Relaxed structures from a DFT study of Be on Bi's site in SrBi2Ta2O9 (Cmc21)

They can include metastable forms and reference structures, such as a clean host or a free molecule. Learned potentials proposed many of the starting structures, and made any amorphous part.

A periodic cell (BeBi35O162Sr18Ta36, charge +3), relaxed in r2SCAN with forces of up to 0.10 eV/Å left:
252
Lattice="12.5713 8.3291 0 12.5713 -8.3291 0 0 0 -16.6749" pbc="T T T"
Bi 7.658 -1.615 -16.637
Bi 7.713 4.629 -16.396
Bi 17.579 -1.194 -16.298
Bi 20.047 1.573 -16.343
Bi 17.563 4.354 -16.284
O 10.491 -2.702 -15.5
O 14.723 -2.708 -15.521
O 2.156 0.06 -15.502
O 23.007 0.085 -15.497
O 10.471 2.856 -15.523
O 14.731 2.856 -15.514
O 10.844 -5.519 -15.39
O 14.308 -5.522 -15.383
O 10.888 0.05 -15.396
O 14.298 0.054 -15.4
O 10.891 5.602 -15.406
O 14.255 5.609 -15.411
O 5.743 2.34 -15.259
O 6.282 -2.533 -15.221
O 18.855 -2.727 -15.137
O 18.863 0.111 -15.122
O 18.826 2.898 -15.101
O 4.894 1.228 -14.854
O 8.63 4.576 -14.156
O 12.593 -7.199 -14.094
O 12.609 -1.618 -14.072
O 8.602 -0.973 -14.111
O 16.543 -1.006 -14.123
O 12.589 3.92 -14.081
O 16.526 4.608 -14.123
Ta 14.512 -6.973 -14.032
Sr 12.562 -4.123 -14.006
Ta 10.431 -1.353 -14.018
Ta 14.676 -1.375 -14.011
Sr 12.585 1.385 -14.004
Ta 22.963 1.411 -14
O 21.142 1.762 -14.005
Ta 10.472 4.175 -14.018
Ta 14.655 4.178 -14.014
Sr 12.559 6.912 -13.975
O 4.004 1.727 -13.823
Bi 7.543 -4.352 -13.484
Bi 20.115 -1.534 -13.48
Bi 17.599 1.215 -13.519
Bi 4.938 -1.619 -13.434
Bi 17.55 -4.244 -13.335
Bi 7.647 1.201 -13.348
O 14.724 -2.864 -12.75
O 10.436 2.701 -12.759
O 10.474 -2.847 -12.74
O 2.068 -0.106 -12.747
O 23.062 -0.068 -12.737
O 14.701 2.698 -12.739
O 10.902 -5.608 -12.633
O 14.337 -5.633 -12.625
O 10.876 -0.052 -12.626
O 14.302 -0.047 -12.609
O 10.871 5.498 -12.621
O 14.271 5.488 -12.616
O 6.271 -0.096 -12.369
O 6.261 -2.896 -12.332
O 18.827 -2.812 -12.279
O 18.87 -0.072 -12.312
O 6.364 2.747 -12.335
O 18.836 2.684 -12.305
O 8.622 -4.535 -11.363
O 16.549 -4.488 -11.354
O 3.944 -1.762 -11.391
O 21.185 -1.732 -11.358
O 8.625 1.049 -11.437
O 12.607 -3.937 -11.334
O 16.547 1.041 -11.287
O 12.542 1.643 -11.322
O 12.576 7.169 -11.29
Sr 12.565 -6.95 -11.181
Ta 10.468 -4.174 -11.246
Ta 14.642 -4.165 -11.223
Sr 12.568 -1.397 -11.223
Ta 10.545 1.391 -11.228
Ta 14.708 1.375 -11.227
Sr 12.578 4.169 -11.199
Ta 10.469 6.93 -11.226
Ta 14.645 6.932 -11.222
Bi 7.529 -1.279 -10.698
Bi 17.596 -1.22 -10.708
Bi 5.038 1.544 -10.703
Bi 20.107 1.535 -10.735
Bi 7.567 4.334 -10.685
Bi 17.59 4.277 -10.707
O 10.485 -2.712 -9.966
O 14.68 -2.693 -9.963
O 2.127 0.078 -9.966
O 23.037 0.078 -9.958
O 10.433 2.859 -9.967
O 14.661 2.855 -9.96
O 10.874 -5.497 -9.852
O 14.302 -5.494 -9.843
O 10.837 0.061 -9.847
O 14.256 0.062 -9.845
O 10.851 5.607 -9.842
O 14.287 5.605 -9.834
O 6.272 0.079 -9.557
O 6.291 -2.71 -9.546
O 18.838 -2.685 -9.522
O 18.876 0.085 -9.531
O 6.316 2.868 -9.541
O 18.843 2.851 -9.537
O 8.613 -1.047 -8.589
O 3.968 1.75 -8.579
O 12.589 -7.174 -8.535
O 12.558 -1.622 -8.533
O 16.512 -1.003 -8.543
O 21.194 1.765 -8.537
O 12.557 3.925 -8.53
O 8.616 4.543 -8.539
O 16.524 4.516 -8.535
Ta 10.469 -6.921 -8.448
Sr 12.57 -4.155 -8.419
Ta 10.473 -1.386 -8.444
Ta 14.661 -1.369 -8.443
Ta 2.107 1.398 -8.444
Sr 12.572 1.395 -8.408
Ta 10.476 4.176 -8.441
Ta 14.669 4.173 -8.441
Sr 12.566 6.952 -8.422
Bi 20.116 -1.552 -7.952
Bi 17.589 1.226 -7.971
Bi 7.553 -4.34 -7.939
Bi 17.614 -4.338 -7.947
Bi 5.027 -1.571 -7.923
Bi 7.554 1.205 -7.927
O 10.442 -2.856 -7.174
O 14.671 -2.852 -7.179
O 2.124 -0.079 -7.181
O 23.043 -0.072 -7.176
O 10.457 2.692 -7.181
O 14.668 2.692 -7.175
O 10.878 -5.602 -7.064
O 14.286 -5.605 -7.065
O 10.852 -0.058 -7.064
O 14.261 -0.053 -7.058
O 10.862 5.5 -7.058
O 14.266 5.497 -7.062
O 18.849 -2.868 -6.76
O 18.862 -0.084 -6.766
O 6.325 2.69 -6.765
O 18.836 2.676 -6.771
O 6.306 -2.879 -6.748
O 6.285 -0.111 -6.75
O 8.621 -4.577 -5.772
O 3.951 -1.776 -5.773
O 21.188 -1.755 -5.758
O 8.612 1.015 -5.777
O 16.519 0.986 -5.771
Sr 12.569 -6.949 -5.654
O 16.52 -4.545 -5.749
Ta 10.472 -4.175 -5.664
Ta 14.671 -4.178 -5.667
O 12.559 -3.919 -5.742
Ta 10.465 1.378 -5.662
Ta 14.669 1.376 -5.66
O 12.565 1.616 -5.726
Ta 10.471 6.927 -5.671
Ta 14.664 6.927 -5.67
O 12.573 7.182 -5.745
Sr 12.57 -1.395 -5.642
Sr 12.571 4.151 -5.641
Bi 17.565 -1.198 -5.218
Bi 20.104 1.538 -5.24
Bi 5.027 1.557 -5.157
Bi 7.568 4.328 -5.223
Bi 17.584 4.349 -5.189
Bi 7.533 -1.184 -5.123
O 10.433 -2.706 -4.378
O 14.69 -2.709 -4.392
O 2.091 0.071 -4.393
O 23.03 0.075 -4.389
O 10.45 2.858 -4.401
O 14.701 2.855 -4.394
O 10.869 -5.502 -4.277
O 14.241 -5.507 -4.289
O 10.846 0.043 -4.276
O 14.28 0.049 -4.277
O 10.877 5.607 -4.285
O 14.275 5.601 -4.288
O 6.294 -2.704 -3.975
O 18.851 -2.679 -4.014
O 18.87 0.061 -3.994
O 18.829 2.84 -4.02
O 6.286 2.925 -4.015
O 6.244 0.087 -3.926
O 3.939 1.797 -3.068
O 12.586 -1.636 -2.971
O 16.529 -1.02 -2.999
O 21.181 1.769 -3
O 12.575 3.921 -2.967
O 8.628 4.572 -2.989
O 16.517 4.581 -2.965
O 12.551 -7.173 -2.925
Ta 10.468 -6.929 -2.903
Ta 14.683 -6.92 -2.896
Sr 12.57 -4.154 -2.875
Ta 10.48 -1.368 -2.878
Ta 14.672 -1.378 -2.888
O 8.623 -1.018 -2.868
Sr 12.577 1.4 -2.872
Ta 10.466 4.182 -2.892
Ta 14.668 4.186 -2.887
Sr 12.58 6.956 -2.897
Bi 17.633 -4.236 -2.58
Bi 7.55 -4.426 -2.518
Bi 20.099 -1.488 -2.526
Bi 5.022 -1.559 -2.412
Bi 17.575 1.2 -2.408
Bi 7.47 1.196 -2.179
O 14.71 -2.859 -1.604
O 10.517 -2.836 -1.583
O 2.114 -0.075 -1.617
O 22.987 -0.065 -1.603
O 10.462 2.707 -1.613
O 14.698 2.707 -1.616
O 10.832 -5.588 -1.495
O 14.284 -5.596 -1.511
O 14.28 -0.055 -1.503
O 10.916 -0.044 -1.499
O 10.875 5.515 -1.5
O 14.23 5.516 -1.508
O 18.888 -2.825 -1.288
O 6.34 -2.916 -1.244
O 18.894 -0.065 -1.211
O 6.109 2.73 -1.202
O 18.844 2.676 -1.243
O 6.333 -0.261 -1.075
O 3.937 -1.854 -0.252
O 16.534 -4.633 -0.156
O 8.596 -4.415 -0.184
O 21.208 -1.808 -0.152
O 8.643 0.971 -0.22
O 16.534 0.986 -0.234
O 12.596 1.633 -0.17
O 12.547 7.222 -0.167
Sr 12.563 -6.916 -0.14
Ta 10.457 -4.18 -0.107
Ta 14.672 -4.181 -0.113
O 12.614 -3.965 -0.138
Ta 2.134 -1.405 -0.127
Sr 12.581 -1.406 -0.084
Ta 10.479 1.37 -0.115
Ta 14.676 1.376 -0.118
Sr 12.576 4.141 -0.106
Ta 10.55 6.953 -0.113
Be 5.154 2.755 -0.003

A periodic cell (BeBi35O162Sr18Ta36, atomic moments summing to 0.9 μB), relaxed in r2SCAN:
252
Lattice="12.5713 8.3291 0 12.5713 -8.3291 0 0 0 -16.6749" pbc="T T T"
Bi 17.582 -1.244 -16.298
Bi 7.441 -1.088 -16.283
Bi 20.096 1.552 -16.317
Bi 7.404 4.138 -16.29
Bi 17.581 4.359 -16.292
O 10.424 -2.698 -15.512
O 14.709 -2.713 -15.509
O 2.034 0.025 -15.508
O 23.064 0.074 -15.515
O 14.686 2.835 -15.511
O 10.439 2.858 -15.518
O 10.883 -5.504 -15.4
O 14.358 -5.503 -15.414
O 10.856 0.046 -15.393
O 14.259 0.04 -15.405
O 10.85 5.606 -15.392
O 14.257 5.581 -15.413
O 18.776 -2.765 -15.074
O 6.263 -2.654 -15.092
O 18.872 0.058 -15.116
Be 5.363 1.486 -15.066
O 18.847 2.859 -15.105
O 6.179 0.159 -15.02
O 6.196 2.808 -15.015
O 4.031 1.572 -14.265
O 12.628 -7.144 -14.071
O 12.577 -1.654 -14.088
O 16.515 -1.005 -14.107
Ta 2.142 1.373 -14.051
O 21.201 1.758 -14.103
O 12.571 3.913 -14.078
O 16.51 4.555 -14.101
Ta 10.468 -6.925 -14.019
Sr 12.607 -4.184 -13.986
Ta 10.466 -1.382 -14.001
Ta 14.665 -1.379 -14.007
O 8.627 -0.965 -13.991
Sr 12.574 1.399 -13.996
Ta 10.452 4.179 -14.003
Ta 14.664 4.175 -14.012
O 8.611 4.525 -14.018
Sr 12.582 6.963 -14.004
Bi 7.53 -4.337 -13.522
Bi 17.636 -4.283 -13.497
Bi 20.125 -1.594 -13.541
Bi 5.031 -1.543 -13.512
Bi 17.621 1.193 -13.534
Bi 7.671 1.189 -13.362
O 23.065 -0.078 -12.751
O 10.472 -2.864 -12.738
O 14.705 -2.854 -12.727
O 2.154 -0.075 -12.736
O 10.454 2.678 -12.745
O 14.685 2.695 -12.732
O 10.879 -5.615 -12.625
O 14.41 -5.615 -12.643
O 10.91 -0.06 -12.613
O 14.261 -0.052 -12.618
O 10.895 5.497 -12.62
O 14.273 5.507 -12.624
O 6.303 -2.872 -12.316
O 18.849 -2.869 -12.323
O 6.291 -0.093 -12.277
O 18.889 -0.105 -12.334
O 6.311 2.687 -12.275
O 18.843 2.679 -12.329
O 21.205 -1.768 -11.372
O 8.631 -4.555 -11.34
O 12.588 -3.962 -11.33
O 3.954 -1.788 -11.289
O 8.649 0.994 -11.318
O 16.53 0.997 -11.325
O 12.57 1.645 -11.294
O 12.584 7.193 -11.302
Sr 12.601 -6.942 -11.235
O 16.556 -4.511 -11.216
Ta 10.482 -4.19 -11.238
Ta 14.708 -4.184 -11.224
Ta 2.111 -1.399 -11.231
Sr 12.583 -1.429 -11.211
Ta 10.53 1.375 -11.222
Ta 14.688 1.373 -11.231
Sr 12.583 4.167 -11.216
Ta 10.482 6.929 -11.242
Bi 7.539 -1.256 -10.72
Bi 17.608 -1.212 -10.74
Bi 5.044 1.567 -10.72
Bi 20.116 1.563 -10.743
Bi 7.553 4.33 -10.721
Bi 17.593 4.331 -10.748
O 10.479 -2.708 -9.964
O 14.662 -2.698 -9.959
O 2.124 0.078 -9.956
O 23.026 0.075 -9.967
O 14.691 2.85 -9.959
O 10.463 2.857 -9.962
O 10.882 -5.509 -9.846
O 14.27 -5.51 -9.846
O 10.888 0.048 -9.836
O 14.26 0.053 -9.845
O 10.875 5.61 -9.846
O 14.263 5.603 -9.841
O 6.295 -2.7 -9.541
O 18.852 -2.682 -9.548
O 6.275 0.077 -9.533
O 18.876 0.09 -9.544
O 6.322 2.857 -9.514
O 18.841 2.863 -9.55
O 8.626 -1.016 -8.55
O 16.518 -1.008 -8.566
O 21.198 1.769 -8.558
O 16.519 4.544 -8.554
O 8.627 4.552 -8.551
O 12.573 -7.193 -8.526
Ta 10.475 -6.934 -8.461
Ta 14.671 -6.929 -8.451
O 12.57 -1.635 -8.515
Ta 10.475 -1.384 -8.452
Ta 14.668 -1.378 -8.454
O 3.95 1.78 -8.524
O 12.57 3.922 -8.525
Ta 10.478 4.183 -8.452
Ta 14.671 4.182 -8.454
Sr 12.574 -4.158 -8.437
Sr 12.577 1.4 -8.421
Sr 12.575 6.953 -8.433
Bi 7.536 -4.344 -7.958
Bi 17.591 -4.341 -7.963
Bi 5.023 -1.569 -7.964
Bi 20.102 -1.555 -7.957
Bi 7.54 1.209 -7.966
Bi 17.598 1.212 -7.964
O 10.449 -2.862 -7.184
O 14.688 -2.852 -7.182
O 2.115 -0.077 -7.176
O 23.027 -0.082 -7.181
O 10.453 2.7 -7.189
O 14.682 2.698 -7.184
O 10.877 -5.611 -7.069
O 14.256 -5.604 -7.069
O 10.869 -0.056 -7.066
O 14.267 -0.052 -7.067
O 10.881 5.505 -7.062
O 14.271 5.502 -7.061
O 6.296 -2.871 -6.77
O 18.835 -2.864 -6.763
O 6.247 -0.078 -6.77
O 18.858 -0.097 -6.766
O 6.295 2.68 -6.764
O 18.838 2.675 -6.77
O 8.621 -4.565 -5.78
O 16.508 -4.557 -5.793
O 12.565 -3.916 -5.757
O 3.948 -1.779 -5.775
O 21.192 -1.781 -5.762
O 8.611 1.003 -5.784
O 16.513 1 -5.775
O 12.562 1.629 -5.752
Sr 12.568 -6.951 -5.66
Ta 10.469 -4.187 -5.68
Ta 14.664 -4.18 -5.675
Sr 12.563 -1.397 -5.66
Ta 10.458 1.375 -5.68
Ta 14.665 1.377 -5.679
Sr 12.57 4.153 -5.651
Ta 10.47 6.929 -5.671
Ta 14.673 6.929 -5.667
O 12.579 7.192 -5.732
Bi 7.53 -1.21 -5.173
Bi 17.578 -1.216 -5.17
Bi 5.02 1.542 -5.241
Bi 20.1 1.555 -5.186
Bi 17.593 4.339 -5.176
Bi 7.525 4.356 -5.178
O 10.455 -2.717 -4.402
O 14.683 -2.701 -4.402
O 2.17 0.093 -4.396
O 23.035 0.076 -4.398
O 10.443 2.857 -4.413
O 14.668 2.854 -4.41
O 10.879 -5.51 -4.289
O 14.242 -5.499 -4.293
O 10.849 0.058 -4.288
O 14.259 0.056 -4.291
O 10.875 5.604 -4.286
O 14.269 5.609 -4.281
O 6.294 -2.69 -3.979
O 18.792 -2.717 -3.964
O 6.24 0.097 -4.008
O 18.855 0.087 -3.994
O 6.278 2.854 -4.013
O 18.838 2.865 -3.991
O 12.595 -7.194 -2.972
O 12.545 -1.608 -3.011
O 8.619 -1.048 -3.031
O 16.502 -1.013 -2.979
O 21.193 1.762 -2.993
O 3.927 1.913 -2.991
O 12.556 3.914 -2.974
O 16.515 4.509 -3.007
O 8.618 4.558 -3.014
Ta 10.459 -6.923 -2.893
Ta 14.641 -6.92 -2.89
Sr 12.555 -4.138 -2.886
Ta 10.469 -1.381 -2.902
Ta 14.65 -1.367 -2.902
Sr 12.555 1.396 -2.881
Ta 10.465 4.171 -2.901
Ta 14.669 4.169 -2.897
Sr 12.559 6.941 -2.87
Bi 7.515 -4.327 -2.403
Bi 20.113 -1.59 -2.367
Bi 5.031 -1.543 -2.393
Bi 7.548 1.2 -2.374
Bi 17.597 1.198 -2.405
Bi 17.654 -4.474 -2.335
O 10.478 -2.857 -1.615
O 14.559 -2.816 -1.623
O 2.131 -0.071 -1.625
O 23.038 -0.07 -1.623
O 10.442 2.692 -1.626
O 14.671 2.696 -1.617
O 10.889 -5.602 -1.508
O 14.238 -5.593 -1.511
O 10.852 -0.058 -1.503
O 14.239 -0.039 -1.515
O 10.855 5.492 -1.506
O 14.254 5.492 -1.518
O 6.31 -0.159 -1.274
O 6.283 -2.892 -1.2
O 18.823 -2.891 -1.186
O 18.857 -0.112 -1.207
O 6.437 2.735 -1.23
O 18.841 2.659 -1.217
O 16.51 -4.358 -0.435
O 8.627 -4.576 -0.216
O 3.932 -1.826 -0.219
O 21.184 -1.738 -0.247
O 8.61 1.02 -0.212
O 16.509 0.977 -0.219
O 12.552 1.629 -0.175
O 12.563 7.158 -0.218
Sr 12.57 -6.969 -0.092
Ta 10.459 -4.178 -0.111
Ta 14.645 -4.165 -0.136
O 12.575 -3.927 -0.146
Sr 12.564 -1.401 -0.096
Ta 10.474 1.377 -0.109
Ta 14.669 1.367 -0.117
Sr 12.56 4.155 -0.091
Ta 10.456 6.919 -0.12
Ta 14.665 6.913 -0.129

A periodic cell (BeBi35O162Sr18Ta36, charge +2, atomic moments summing to 0.8 μB), relaxed in r2SCAN:
252
Lattice="12.5713 8.3291 0 12.5713 -8.3291 0 0 0 -16.6749" pbc="T T T"
Bi 7.66 -1.618 -16.624
Be 5.32 2.946 -16.556
Bi 20.047 1.607 -16.365
Bi 17.587 -1.152 -16.303
Bi 17.558 4.364 -16.296
Bi 7.684 4.507 -16.264
O 10.521 -2.703 -15.508
O 14.725 -2.701 -15.511
O 2.136 0.074 -15.518
O 23.057 0.095 -15.494
O 10.451 2.861 -15.52
O 14.717 2.864 -15.522
O 10.866 -5.522 -15.394
O 14.333 -5.52 -15.364
O 10.889 0.053 -15.404
O 14.286 0.063 -15.406
O 10.869 5.613 -15.42
O 14.273 5.615 -15.41
O 6.188 3.12 -15.29
O 6.254 -2.502 -15.229
O 18.907 -2.555 -15.085
O 18.853 0.182 -15.128
O 18.844 2.939 -15.119
O 4.943 0.872 -14.519
O 8.589 -1.005 -14.179
O 12.608 -1.612 -14.072
O 16.526 -0.966 -14.122
O 12.581 3.939 -14.109
O 8.632 4.589 -14.127
O 16.527 4.57 -14.118
O 12.608 -7.212 -14.047
Ta 14.493 -6.981 -14.03
Sr 12.571 -4.108 -14
Ta 14.666 -1.369 -14.011
Ta 10.412 -1.35 -14.031
Sr 12.576 1.389 -14.003
Ta 22.953 1.42 -14.005
O 21.138 1.761 -14.016
Ta 10.483 4.186 -14.02
Ta 14.65 4.18 -14.021
Sr 12.547 6.907 -14.001
O 4.094 1.707 -13.91
Bi 17.704 -4.182 -13.598
Bi 7.563 -4.337 -13.464
Bi 20.149 -1.446 -13.499
Bi 17.588 1.247 -13.533
Bi 4.907 -1.647 -13.421
Bi 7.506 1.236 -13.423
O 2.179 -0.105 -12.766
O 10.477 2.726 -12.758
O 14.719 -2.851 -12.735
O 10.447 -2.837 -12.747
O 23.041 -0.062 -12.741
O 14.666 2.703 -12.745
O 10.902 -5.608 -12.647
O 14.376 -5.623 -12.628
O 10.857 -0.049 -12.641
O 14.285 -0.038 -12.612
O 10.877 5.514 -12.625
O 14.267 5.496 -12.627
O 6.247 -0.127 -12.353
O 6.334 2.768 -12.375
O 6.279 -2.9 -12.318
O 18.896 -2.807 -12.344
O 18.859 -0.057 -12.335
O 18.846 2.686 -12.315
O 8.597 1.089 -11.508
O 8.639 -4.557 -11.383
O 3.936 -1.808 -11.355
O 12.57 -3.941 -11.344
O 21.198 -1.718 -11.315
O 16.529 1.043 -11.304
O 12.525 1.632 -11.314
O 12.6 7.209 -11.336
Sr 12.56 -6.919 -11.178
O 16.556 -4.506 -11.223
Ta 10.5 -4.16 -11.247
Ta 14.717 -4.168 -11.232
Sr 12.562 -1.397 -11.231
Ta 10.496 1.39 -11.249
Ta 14.689 1.377 -11.234
Sr 12.572 4.152 -11.21
Ta 10.476 6.941 -11.229
Ta 14.64 6.935 -11.218
Bi 7.498 -1.238 -10.724
Bi 17.596 -1.211 -10.733
Bi 5.001 1.639 -10.705
Bi 20.115 1.561 -10.739
Bi 17.584 4.292 -10.704
Bi 7.566 4.364 -10.739
O 10.469 -2.704 -9.964
O 14.646 -2.688 -9.963
O 2.129 0.092 -9.977
O 23.067 0.085 -9.957
O 10.414 2.862 -9.975
O 14.657 2.868 -9.973
O 10.796 0.065 -9.86
O 10.891 5.615 -9.855
O 10.865 -5.493 -9.848
O 14.259 -5.49 -9.849
O 14.252 0.07 -9.849
O 14.261 5.615 -9.837
O 6.284 -2.686 -9.554
O 18.846 -2.668 -9.553
O 6.257 0.108 -9.55
O 18.867 0.098 -9.55
O 6.331 2.892 -9.553
O 18.853 2.866 -9.537
O 8.599 -1.039 -8.559
O 16.509 -0.999 -8.579
O 3.955 1.791 -8.596
O 16.513 4.529 -8.554
O 8.628 4.585 -8.566
O 12.59 -7.171 -8.525
Ta 14.665 -6.912 -8.454
O 12.552 -1.597 -8.536
Ta 14.657 -1.365 -8.459
O 21.193 1.765 -8.538
O 12.554 3.917 -8.536
Ta 10.475 4.181 -8.456
Ta 10.47 -6.911 -8.448
Sr 12.575 -4.134 -8.437
Ta 10.452 -1.374 -8.45
Sr 12.558 1.389 -8.427
Ta 14.661 4.175 -8.45
Sr 12.564 6.964 -8.42
Bi 17.619 -4.316 -7.962
Bi 20.122 -1.547 -7.973
Bi 7.543 1.214 -7.951
Bi 17.592 1.227 -7.979
Bi 7.556 -4.326 -7.937
Bi 5.032 -1.548 -7.945
O 10.447 -2.847 -7.178
O 14.672 -2.836 -7.181
O 2.135 -0.071 -7.194
O 23.037 -0.063 -7.179
O 10.446 2.705 -7.185
O 14.669 2.699 -7.184
O 10.884 -5.593 -7.067
O 14.285 -5.593 -7.067
O 10.847 -0.045 -7.069
O 14.266 -0.044 -7.066
O 10.867 5.508 -7.067
O 14.261 5.503 -7.07
O 6.3 -2.868 -6.762
O 18.853 -2.848 -6.772
O 6.281 -0.098 -6.755
O 18.867 -0.072 -6.774
O 6.321 2.699 -6.784
O 18.839 2.685 -6.778
O 8.628 -4.557 -5.777
O 16.524 -4.53 -5.764
O 3.948 -1.775 -5.776
O 21.192 -1.746 -5.771
O 8.61 1.017 -5.768
O 16.518 1.002 -5.779
O 12.576 7.194 -5.76
Sr 12.577 -6.939 -5.657
Ta 10.479 -4.164 -5.671
Ta 14.677 -4.167 -5.674
O 12.566 -3.904 -5.749
Sr 12.572 -1.383 -5.653
Ta 10.458 1.385 -5.669
Ta 14.669 1.379 -5.671
O 12.562 1.622 -5.737
Ta 10.472 6.931 -5.679
Ta 14.664 6.935 -5.681
Sr 12.568 4.153 -5.649
Bi 17.581 -1.196 -5.204
Bi 20.095 1.53 -5.246
Bi 5.033 1.563 -5.171
Bi 7.565 4.346 -5.21
Bi 17.579 4.366 -5.203
Bi 7.532 -1.171 -5.13
O 10.449 -2.699 -4.382
O 14.702 -2.7 -4.393
O 2.091 0.081 -4.408
O 23.044 0.084 -4.394
O 10.449 2.865 -4.405
O 14.687 2.863 -4.405
O 10.882 -5.49 -4.282
O 14.251 -5.491 -4.293
O 10.853 0.05 -4.279
O 14.283 0.058 -4.282
O 10.879 5.616 -4.292
O 14.267 5.61 -4.295
O 6.294 -2.701 -3.981
O 18.838 -2.685 -3.998
O 18.868 0.085 -4.003
O 6.29 2.925 -4.019
O 18.83 2.852 -4.03
O 6.245 0.095 -3.934
O 3.947 1.791 -3.092
O 12.601 -1.632 -2.975
O 16.53 -0.998 -3.003
O 21.19 1.785 -3.003
O 12.562 3.928 -2.971
O 8.625 4.579 -3.011
O 16.514 4.581 -2.977
O 12.569 -7.152 -2.931
Ta 10.472 -6.918 -2.915
Ta 14.691 -6.915 -2.905
Sr 12.587 -4.151 -2.873
Ta 10.483 -1.362 -2.885
Ta 14.673 -1.373 -2.89
O 8.628 -1.039 -2.886
Sr 12.578 1.408 -2.878
Ta 10.468 4.186 -2.896
Ta 14.667 4.192 -2.897
Sr 12.574 6.968 -2.891
Bi 17.627 -4.258 -2.567
Bi 7.542 -4.402 -2.544
Bi 5.016 -1.548 -2.397
Bi 20.107 -1.544 -2.425
Bi 17.58 1.21 -2.435
Bi 7.454 1.211 -2.175
O 14.735 -2.854 -1.599
O 10.55 -2.829 -1.585
O 2.124 -0.072 -1.636
O 23.029 -0.043 -1.611
O 10.454 2.714 -1.617
O 14.686 2.71 -1.629
O 10.848 -5.578 -1.502
O 14.323 -5.592 -1.506
O 14.273 -0.05 -1.504
O 10.914 -0.039 -1.504
O 10.858 5.526 -1.508
O 14.229 5.512 -1.519
O 18.848 2.687 -1.263
O 6.335 -2.919 -1.247
O 18.853 -2.857 -1.235
O 18.882 -0.051 -1.209
O 6.098 2.701 -1.21
O 6.343 -0.267 -1.077
O 3.922 -1.854 -0.28
Sr 12.565 -6.926 -0.157
O 8.615 -4.398 -0.19
O 21.194 -1.707 -0.185
O 8.638 0.981 -0.218
O 16.526 1.007 -0.236
O 12.585 1.649 -0.175
O 12.57 7.211 -0.183
O 16.564 -4.611 -0.083
Ta 10.475 -4.178 -0.115
Ta 14.703 -4.18 -0.108
O 12.64 -3.973 -0.136
Ta 2.109 -1.392 -0.136
Sr 12.582 -1.41 -0.083
Ta 23.066 -1.368 -0.123
Ta 10.477 1.376 -0.118
Ta 14.669 1.384 -0.122
Sr 12.567 4.162 -0.116

A periodic cell (BeBi15O72Sr8Ta16, charge -1), relaxed in r2SCAN with forces of up to 0.34 eV/Å left:
112
Lattice="0 0 -11.1166 0 11.1055 -5.5583 12.5713 -2.7764 0" pbc="T T T"
O 10.423 8.431 -15.545
O 1.675 8.391 -15.41
O 6.25 8.423 -15.131
O 12.538 3.94 -14.123
O 8.598 4.554 -14.092
O 3.908 7.338 -14.096
Ta 10.451 4.199 -14.015
Ta 2.055 6.959 -14.015
Sr 12.565 6.994 -14.003
Bi 7.493 6.678 -13.528
Bi 4.896 9.482 -13.516
Bi 5.063 3.736 -13.306
O 10.457 8.238 -12.752
O 10.474 2.717 -12.742
O 1.989 5.506 -12.716
O 1.722 2.75 -12.607
O 10.865 5.503 -12.614
O 1.648 8.286 -12.629
O 6.207 8.19 -12.365
O 6.279 5.385 -12.307
O 6.468 2.502 -12.248
O 3.898 9.364 -11.412
Be 6.774 1.141 -11.318
O 8.495 1.234 -11.261
O 12.498 1.577 -11.257
O 3.947 3.981 -11.32
O 8.608 6.602 -11.32
O 12.553 7.185 -11.311
Sr 12.547 -1.339 -11.185
Ta 10.383 1.41 -11.225
Sr 12.552 4.128 -11.204
Ta 2.114 4.174 -11.212
Ta 10.456 6.921 -11.229
Ta 2.034 9.717 -11.235
Bi 7.611 -1.429 -10.704
Bi 7.569 4.283 -10.72
Bi 5.012 7.08 -10.727
O 6.47 0.27 -9.972
O 10.425 2.891 -9.952
O 10.504 8.412 -9.975
O 2.095 0.074 -9.914
O 2.05 5.644 -9.935
O 10.739 0.08 -9.831
O 1.75 2.836 -9.817
O 10.88 5.613 -9.837
O 1.668 8.38 -9.844
O 6.277 5.659 -9.579
O 6.27 8.447 -9.584
O 6.482 2.92 -9.414
O 8.56 -1.13 -8.572
O 12.502 -1.572 -8.539
O 12.541 3.913 -8.492
O 8.648 4.652 -8.503
O 3.927 7.364 -8.536
Ta 10.444 -1.38 -8.444
Ta 2.158 1.43 -8.437
Sr 12.537 1.383 -8.436
Ta 10.479 4.191 -8.43
Ta 2.089 6.978 -8.427
Sr 12.563 6.981 -8.419
Bi 7.429 1.253 -8.212
O 3.943 1.775 -8.198
Bi 5.048 3.895 -8.121
Bi 7.548 6.738 -7.995
Bi 5.105 9.62 -7.947
O 2.017 -0.059 -7.168
O 10.384 2.696 -7.175
O 2.107 5.495 -7.16
O 10.39 8.248 -7.214
O 1.612 2.746 -7.055
O 1.654 8.296 -7.056
O 10.767 -0.049 -7.044
O 10.895 5.51 -7.043
O 6.221 -0.091 -6.943
O 6.305 2.691 -6.768
O 6.241 5.458 -6.807
O 6.295 8.239 -6.755
O 3.912 3.741 -5.754
O 8.607 6.572 -5.791
O 3.924 9.323 -5.804
Sr 12.55 -1.387 -5.664
Ta 10.429 1.384 -5.655
O 12.537 1.652 -5.742
Ta 2.081 4.145 -5.677
Ta 10.463 6.946 -5.683
O 12.542 7.234 -5.736
Ta 2.105 9.744 -5.664
Sr 12.563 4.16 -5.642
O 8.6 0.975 -5.537
Bi 7.503 -1.252 -5.35
Bi 4.99 1.596 -5.337
Bi 7.48 4.333 -5.243
Bi 5.005 7.076 -5.233
O 2.045 0.068 -4.378
O 10.419 2.873 -4.394
O 2.095 5.622 -4.385
O 10.922 0.072 -4.266
O 1.662 2.819 -4.273
O 10.842 5.632 -4.277
O 6.252 0.063 -4.143
O 6.321 2.781 -4.03
O 6.244 5.648 -4.035
O 8.621 -1.014 -3.204
O 3.938 1.703 -3.009
O 12.531 -1.591 -2.891
Ta 10.459 -1.369 -2.919
Bi 7.643 1.182 -2.867
Ta 2.097 1.414 -2.882
Sr 12.553 1.41 -2.845
O 2.073 -0.068 -1.615
O 10.701 -0.044 -1.483
O 6.577 -0.079 -1.381
